Simulation summary

* Ti2VSi3 [Amm2]: PBEsol density of states within about 0.2 eV of the Fermi energy 0.654 states/eV per atom, modulus of rigidity (Hill average) 86.42 GPa, modulus of elasticity (Hill average) 219.8 GPa, Poisson's ratio (Hill) 0.272, longitudinal sound velocity vl (polycrystalline) 7.673 km/s, vt (polycrystal) 4.295 km/s
* Tl3AsSeS2 [Cm]: PBEsol vt (polycrystal) 1.134 km/s, elastic Debye temperature θD 127.0 K
* CsHg2TlTe2Se2 [C2]: mTASK absorption edge at α = 10 μm⁻¹ 2.382 eV, reflectance (589 nm) 22.81 %, real part of the complex refractive index at 589 nm 2.829, optical extinction coefficient at a wavelength of 589 nm 0.007, real part of the complex refractive index at 193 nm 1.495, optical extinction coefficient at a wavelength of 193 nm 0.861
* Sc3AsTe3 [P21/m], (010) surface, film 9.9 angstroms in thickness: HSE06 calculated direct gap Eg,dir 0.724 eV
* NiAu4Sn10 [R-3m], (10-11) surface, 7.9 Å film: WC E_vac − EF 4.22 eV
* Au3Bi3In2 [Pmmm]: PBEsol volume 23.6 Å^3/atom
* Sn3Ge3Si [Cm], neutral Ge_Si center (site 1 of 2), 42-atom supercell: PBEsol density of states within about 0.4 eV of the Fermi energy 0.116 states/eV per atom
* RhPdCu6 [P4/mmm], neutral Rh-on-Pd antisite, 32-atom cell: SG4 density of states within about 0.4 eV of the Fermi energy 0.759 states/eV per atom
* Au5Cu3Sn8 [P-3m1], Si_Sn center (site 4 of 4), 1 out of 24: PBEsol density of states within about 0.4 eV of the Fermi energy 0.349 states/eV per atom
* CsAlTe3 [P21/c], Rb_Cs center, 1 out of 8: DD-PBE0 calculated largest eigenvalue gap in the neighborhood of the Fermi level 2.556 eV, calculated HOMO-LUMO gap 2.556 eV
* Rb2Cu2ZrS4 [C2/m], (010) surface, 5.7 Å film: PBEsol CBM depth below vacuum 2.51 eV
* In4AlAsSb4 [Imm2], (100) surface, film 9.0 angstroms in thickness: vdW-DF CBM depth below vacuum 3.82 eV
* V2S [P4/nmm]: r²SCAN+D3(BJ) cell parameter a 3.063 Å, unit-cell edge length c 8.836 Å, volumetric mass density 5.367 g cm⁻³, average distance from each atom to its closest neighbor 2.396 Å, average interlayer distance d 8.836 Å
* YVGe [P4/nmm]: r²SCAN (remark: doubtful) density of states within about 0.2 eV of the Fermi energy 0.450 states/eV per atom
* PbO [P4/nmm]: HSE06+D3 volume 20.6 Å^3/atom; vs experiment: volume = 19.88 Å³/atom (300 K, diffraction)
* Ca6SnO8 [Fm-3m], Fe_Sn center, 1 out of 4: PBEsol total spin magnetic moment of the cell 1.999 μ_B, maximum spin magnetic moment on a single atom 1.793 μ_B
* WGeAs [C2/m], (100) surface, 12.0 Å film: optB88-vdW (remark: doubtful: it includes the strain energy of another functional's geometry) γ_surf 1.63 J/m²
* Ti2Pt [I4/mmm], (100) surface, film 11.0 angstroms in thickness: HSE06 (remark: doubtful: it includes the strain energy of another functional's geometry) γ_surf 2.43 J/m²
* Nb2Mo2S3Se5 [Cm], As_Se center (site 1 of 5), 1 out of 15: PET-MAD-S 1.6 (machine-learned potential) (remark: doubtful: it includes the strain energy of another functional's geometry) substitutional energy 1.12 eV
* orthorhombic yttrium nickelate, (100) surface, film 5.5 angstroms in thickness: PBEsol CBM depth below vacuum 5.13 eV
* MnCo2Ni4Pt [Fmm2]: MACE-MPA-0 (machine-learned potential) ΔEf -0.06 eV per atom
* SrNi2Ga2 [P4/nmm], (100) surface, film 8.4 angstroms in thickness: OFR2 density of states within about 0.2 eV of the Fermi energy 0.561 states/eV per atom
* lanthanum lutetium oxide (LaLuO3) [P3m1], (11-20) surface, film 5.6 angstroms in thickness: AM05 (remark: doubtful: it includes the strain energy of another functional's geometry) γ_surf 1.29 J/m²
* VHf2NbO8 [Cmm2], neutral Va_Hf center (site 2 of 2), 24-atom supercell: PBEsol density of states within about 0.4 eV of the Fermi energy 0.002 states/eV per atom, total spin magnetic moment of the cell 0.001 μ_B, maximum spin magnetic moment on a single atom 0.000 μ_B